DFT results

| formula | space group | theory | atomic volume [Å³ per atom] | lab value |
|---|---|---|---|---|
| GaAlPAs | Cm | DFT-LDA | 21.3 | - |
| KBH4 (potassium tetrahydroborate) | P42/nmc | DFT-LDA | 10.6 | volume = 12.01 Å³/atom (diffraction) |
| Zn2ZrTiSn2O10 | Cm | GGA-PBEsol | 12.8 | - |
| Cu3In | P63/mmc | GGA-PBEsol | 13.7 | - |
| ordered AlTe0.5S0.5 | P4/mmm | r²SCAN | 21.4 | - |
| In3Al3Se2Te4 | Cm | r2SCAN+D3(BJ) | 32.1 | - |
| NiZn5 | Amm2 | r2SCAN+rVV10 | 12.9 | - |
| zeta-Ti4N3 | - | MACE-MPA-0 (machine-learned potential) | 10.7 | - |
| MoW2FeS4 | P-1 | r²SCAN | 17.0 | - |
| TaMoO4 | I41md | r2SCAN+D3(BJ)-ATM | 11.4 | - |
| perovskite potassium tantalum oxide | - | vdW-DF-cx | 12.8 | volume = 12.69 Å³/atom (298 K, diffraction) |
| Ir5RhCo8 | C2 | MACE-MPA-0 (machine-learned potential) | 12.7 | - |
| PdAu3Sn6 | P21/c | GGA-PBEsol | 22.5 | - |
| ordered Nb3Te0.5Se0.5 | Pm-3 | GGA-PBEsol | 17.2 | - |
| ordered NiGa0.8Al0.2 | P4/mmm | GGA-PBEsol | 11.8 | - |
| HfNbSn | I4/mmm | r²SCAN | 20.9 | - |
| ordered PtSe0.25S0.75 | Pm-3m | GGA-PBEsol | 16.0 | - |
| La5Au | P4/mmm | GGA-PBEsol | 31.1 | - |
| Ti3Ir2NiIn2Al | Amm2 | GGA-PBEsol | 15.6 | - |
| AlGa2Se3 | P-1 | PET-OMat-S+D3(BJ) (machine-learned potential) | 24.6 | - |
| Y2InGaAl4 | P4/mmm | HSE | 20.1 | - |
| TaNbMoP3 | Amm2 | r²SCAN | 15.4 | - |
| HAlSeO5 | C2/c | r²SCAN | 10.5 | - |
| RaAgPoF | P4/nmm | r²SCAN | 27.7 | - |
| Co4PdNi | P3m1 | EAM (force field) | 11.8 | - |
| TaAg2Cu | P4/mmm | MACE-MPA-0 (machine-learned potential) | 16.2 | - |
| Mg2Pd10AlGa3 | Amm2 | PET-OMat-S (machine-learned potential) | 15.2 | - |
| Y4SnTe4 | C2/m | GGA-PBEsol | 31.3 | - |
| ScSnTe | P4/nmm | r²SCAN | 25.3 | - |
| Ru2TaVO8 | Imm2 | HSE | 10.5 | - |
| BaAg2Ge2 | I4/mmm | GGA-PBEsol | 22.1 | volume = 22.42 Å³/atom (diffraction) |
| Ru2CoCuAl2 | P4/mmm | GGA-PBEsol | 12.4 | - |